crystal & space group & case & measured & functional & remark & result \\
\hline
monoclinic Ni$_2$Fe$_5$Nb$_4$Si & C2/m, no. 12 & (111) face & - & r²SCAN & - & specific surface energy 2.66 J/m^2 \\
HoErWB6 & Pbam & - & - & r2SCAN+rVV10 & - & K$_0$ 223 GPa \\
CaMnPt6Al2 & I4/mmm & - & - & r²SCAN & - & shear modulus μ 51 GPa; elastic modulus 138 GPa \\
Mn11Si5 & Amm2 & - & - & r²SCAN & - & ρ$_{calc}$ 6.05 g/cc; cohesion energy 3.95 eV/atom; DOS at E$_F$ 0.449 per eV per atom \\
rhombohedral Zr$_2$LiN$_3$ & R3m, no. 160 & (01-18) face & - & r²SCAN & - & specific surface energy 1.34 J/m^2 \\
rhombohedral Ge$_2$S$_3$F & R3, no. 146 & - & - & r2SCAN+rVV10 & - & ΔE$_f$ -0.66 eV/atom \\
tetragonal Cu$_2$K$_4$Te$_2$S & I-42m, no. 121 & - & - & HSE & - & calculated E$_g$ 1.67 eV \\
LaNi2Rh3 & P6/mmm & (21-30) surface, no spin & - & r²SCAN & - & work function φ 3.71 eV \\
monoclinic GeNb$_2$Mo$_2$S$_8$ & P2$_1$/c, no. 14 & - & - & r2SCAN+rVV10 & - & ΔE$_f$ -1.02 eV/atom \\
Al5C3N & P63/mmc & interstitial H & - & r2SCAN+rVV10, against HSE06's band edges & - & donor energy level below the bottom of the conduction band 0.66 eV; acceptor ionisation energy (E$_A$ − E$_V$) 1.65 eV; ionization energy of the deepest defect level, measured from the nearer band edge 0.66 eV; H⁺ interstitial formation energy at the valence band edge -0.09 eV \\
pyrochlore Hf$_2$Y$_2$O$_7$ & Fd-3m, no. 227 & - & - & r²SCAN & - & calculated E$_g$ 3.76 eV \\
tetragonal Be$_3$MgTe$_4$ & I-42m, no. 121 & - & - & HSE & - & calculated E$_g$^dir 2.74 eV \\
rhombohedral W$_2$Ti$_2$KN$_5$ & R-3m, no. 166 & - & - & r²SCAN & - & shear modulus μ 149 GPa; elastic modulus 370 GPa \\
trigonal MgPbCaTe$_3$ & P3m1, no. 156 & - & - & r²SCAN & - & calculated E$_g$^dir 1.91 eV; bandgap calculated with spin–orbit coupling (SOC) 1.10 eV \\
cubic ZnMn$_3$C & Pm-3m, no. 221 & (100) face & - & r²SCAN & - & specific surface energy 1.68 J/m^2 \\
hexagonal W$_4$NiS$_8$ & P6$_3$mc, no. 186 & - & - & r2SCANh & - & magnetization M 0.00 μB per atom \\
Ba5Ta4O15 & P-3m1 & (0001) surface, slab: large & - & the study of adsorption in HSE06+D4 (starting from r2SCAN's structures) & at this coverage & E$_{ads}$ of OH (HSE06+D4) 2.80 eV \\
trigonal HfMg$_2$Ge$_5$Se$_{12}$ & P312, no. 149 & - & - & r²SCAN & - & ΔE$_f$ -0.67 eV/atom \\
rhombohedral InAgSe$_2$ & R-3m, no. 166 & - & InAgSe2 (I-42d): volume = 27.27 Å³/atom (diffraction) & r2SCAN+rVV10 & - & average volume per atom 22.2 Å3/atom \\
rhombohedral Al$_7$GaLa$_7$TlO$_{24}$ & R3, no. 146 & - & - & r2SCANh & - & ΔE$_f$ -3.34 eV/atom \\
monoclinic NbHf$_2$LaN$_4$ & P2$_1$/m, no. 11 & - & - & r²SCAN & - & ρ$_{calc}$ 10.52 g/cc; energy relative to competing phases 53 meV/atom; cohesion energy 6.95 eV/atom; DOS at E$_F$ 0.29 per eV per atom \\
BaPdIn2 & Cmcm & (010) surface & - & r²SCAN & - & work function φ 2.21 eV \\
Sr2Bi2O7 & Imma & - & - & r²SCAN & - & ρ$_{calc}$ 7.03 g/cc; energy relative to competing phases -58 meV/atom; cohesion energy 4.42 eV/atom \\
rhombohedral NbNaN$_2$ & R-3m, no. 166 & (10-14) face & - & r²SCAN & - & specific surface energy 0.74 J/m^2 \\
V18Si18As17Te & Cmm2 & - & - & r²SCAN & - & ρ$_{calc}$ 6.04 g/cc; energy relative to competing phases 31 meV/atom; cohesion energy 4.49 eV/atom; DOS at E$_F$ 0.18 per eV per atom \\
tetragonal ZrSiSb & I4/mmm, no. 139 & - & - & r²SCAN & - & average volume per atom 20.4 Å3/atom \\
rhombohedral Ta$_2$Mg$_2$C$_3$ & R-3m, no. 166 & (0001) face & - & LDA & - & specific surface energy 0.66 J/m^2 \\
tetragonal BiNb$_3$ & P4/nmm, no. 129 & - & - & r²SCAN & - & ρ$_{calc}$ 9.38 g/cc; energy relative to competing phases 26 meV/atom; cohesion energy 5.42 eV/atom; DOS at E$_F$ 0.71 per eV per atom \\
zircon-type ThGeO$_4$ & - & (310) face & - & r²SCAN & - & specific surface energy 1.07 J/m^2 \\
cubic GaMg$_3$N & Pm-3m, no. 221 & - & - & r2SCAN+rVV10 & - & magnetization M 0.00 μB per atom \\
VTc2As & Fm-3m & - & - & r2SCAN+rVV10 & - & average volume per atom 13.5 Å3/atom \\
Tl2Ta4O11 & C2/c & N on O's site & - & the study of a defect (r2SCAN, against HSE06's band edges, with one trapped carrier's self-interaction removed) & - & defect formation energy for a midgap Fermi level, minimized over the allowed atomic chemical potentials 1.87 eV \\